Simulation summary

TiNbCo16 (C2/m) by MACE-MPA-0 (machine-learned potential) -> volume 11.5 Å³/atom
monoclinic AgAs2 (P21/c), Cu_Ag center, 1 in every 8 substituted by r²SCAN -> unit-cell parameter a 6.382 Å, unit-cell edge length b 5.448 Å, lattice parameter c 8.395 Å, average distance from the dopant site to its 5 nearest neighbors 2.561 Å, relative change in volume per atom -1.881 %
monoclinic La6C2N (C2/m) by PBEsol -> heat of formation -0.41 eV atom⁻¹
VS (Pnma) by r²SCAN -> unit-cell parameter a 5.850 Å, unit-cell edge length b 3.210 Å, lattice parameter c 5.760 Å, mass density 5.096 g/cm³, average nearest-neighbor distance 2.323 Å, mean nearest-neighbour (NN) distance of sulfur for a coordination number of 6 2.416 Å; vs experimental value: a = 5.854, b = 3.31, c = 5.825 Å (diffraction, on the paper's own axes); VS (phase not stated): density 4.89 g/cm³
MgNi2Ga, (110) thin film, t ≈ 8 Å, outermost Ga atoms replaced with In by r²SCAN (remark: doubtful) -> density of electronic states g(E) within roughly 0.2 eV on either side of the Fermi level 0.454 states/eV per atom
orthorhombic BaAg2GeS4 (I222), (001) surface plane, d_slab = 11.9 Å by rSCAN -> theoretical E_gap 1.66 eV; vs experimental value: bulk BaAg2GeS4 (I-42m): band gap 2.02 eV (powder, UV-Vis-NIR diffuse reflectance)
trigonal Hf2Sn2S3Se5 (P3m1) by LDA -> theoretical largest Eg near the Fermi energy 0.262 eV, theoretical HOMO-LUMO gap 0.262 eV
hexagonal Sr2Mg6Zn3 (P-62m) by WC -> density of electronic states g(E) within roughly 0.4 eV on either side of the Fermi level 0.585 states/eV per atom
monoclinic Sn6Ge3Si (Cm), neutral V_Sn center (site 2 of 6), 30-site supercell, all Δμ = 0 relative to the elemental phases by PBEsol -> defect formation enthalpy ΔHf 1.11 eV
FeCu2Al4 (I4/mmm), (101) surface, 7.6 Å film by PBEsol -> density of electronic states g(E) within roughly 0.2 eV on either side of the Fermi level 0.599 states/eV per atom
tetragonal V5Al4 (I4/mmm), (110) surface plane, d_slab = 6.1 Å by HSE06 -> workfunction 4.58 eV
trigonal Ta2NbCN2 (P3m1), O_N center (next to 6 Ta), 1 in every 8 substituted by optB86b-vdW (remark: doubtful: it includes the strain energy of another functional's geometry) -> ΔE_sub -1.61 eV
tetragonal CaCoNiGe2 (I-4m2), (100) surface plane, d_slab = 7.9 Å by HSE06 -> workfunction 4.20 eV
Pt2Cu, (0001) thin film, t ≈ 13 Å, outermost Pt atoms replaced with Pd by PBEsol -> theoretical E_gap 0.00 eV
beta-As2Te3 (R-3m), sheet, 2 layers by HSE06+D3 -> theoretical min. direct gap 0.850 eV, harmonic average of the effective mass of holes over crystal directions 0.260 m_e; vs experimental value: bulk As2Te3 (C2/m): band gap 1.0 eV (298 K)
monoclinic In4Ga3Sb7 (Cm), Zn_In center (site 1 of 4), 1 in every 12 substituted by PBEsol -> ΔE_sub 0.20 eV